{"compound": "Ba3In2O6", "space_group": "I4/mmm, No. 139", "method": "HSE06", "computed band gap [eV]": 2.10, "experimental value": "band gap = 2.8 eV (tetragonal, powder)"}
{"compound": "zincblende BeSe", "method": "TASK", "computed band gap [eV]": 3.96, "experimental value": "band gap = 4.0 eV"}